1. Y2ReOs2Al in C2/m, no. 12: r²SCAN V/N 18.2 Å^3/atom
2. BaHoFe2O5 in P4/mmm: r²SCAN V/N 12.6 Å^3/atom [expt.: volume = 12.95 Å³/atom (diffraction)]
3. KGeBrCl2 in Pnma, no. 62: r²SCAN V/N 30.4 Å^3/atom
4. Mg3ONBr in R3m, no. 160: r2SCAN+rVV10 V/N 14.0 Å^3/atom
5. Li2CuTaO4 in P2/c, no. 13: r²SCAN V/N 9.9 Å^3/atom
6. BaAs in Fm-3m, no. 225: r2SCAN+rVV10 V/N 37.5 Å^3/atom
7. BeCO3 in C2221, no. 20: r²SCAN V/N 9.5 Å^3/atom
8. half-Heusler CuCdSb: r2SCAN+rVV10 V/N 20.6 Å^3/atom
9. TaNbSe2Br2 in Pmn21, no. 31: optB86b-vdW V/N 22.2 Å^3/atom
10. K3AcI6 in R-3, no. 148: r2SCAN+rVV10 V/N 50.5 Å^3/atom
11. KTa(BO3)2 in R-3: r²SCAN V/N 12.5 Å^3/atom
12. Ba2NI in R-3m: r2SCAN+rVV10 V/N 31.3 Å^3/atom